[r2SCAN] orthorhombic Fe2CuGe2 [Pmma, orthorhombic]: shear modulus = 72 GPa, Young's modulus = 179 GPa
[r2SCAN] trigonal ordered Sr0.5Ca0.5Te [P-3m1, trigonal]: formation energy = -2.0 eV per atom
[r2SCAN] cubic Laves phase ThMg2(311) surface: surface energy = 1.0 J/m²
[r²SCAN+rVV10] ReTeS [F-43m]: volume = 21 Å³ per atom; vs lab value: volume 21.11 Å³/atom (296 K, diffraction)
[r2SCAN] trigonal Fe4CoGa [P3m1, trigonal]: shear modulus = 51 GPa, Young's modulus = 139 GPa
[r2SCAN] cubic ordered Mg0.25Cd0.75S [P-43m, cubic]: formation energy = -1.0 eV per atom
[r2SCAN] hexagonal NbFeGe [P-62m, hexagonal]: formation energy = -0.3 eV per atom
[HSE06] trigonal MgZn2P2 [P-3m1, trigonal]: theoretical least direct gap = 2.15 eV
[r2SCAN] monoclinic CaY2Te2Se2 [P2/m, monoclinic]: volume = 32 Å³ per atom
[r2SCAN] monoclinic Ba2ZnSi2O7 [C2/c, monoclinic]: bulk modulus = 85 GPa
[r2SCAN] antifluorite potassium telluride: bulk modulus = 14 GPa
[r²SCAN+rVV10] monoclinic Cu2Ga2TeS3 [C2, monoclinic] (remark: the crystal is unstable): energy given off on taking up O2 = 7.27 eV per molecule